Computed values

When Ag₂Cu₄MoTi (P4̄m2) is calculated with HSE06, the volume is 15 Å³ per atom. We ran PBEsol on MnNaO₂ (P2/c) and found that its volume is 11 Å³ per atom. Measurements on MnNaO2 (C2/m) find a volume of 10.70 Å³/atom (diffraction).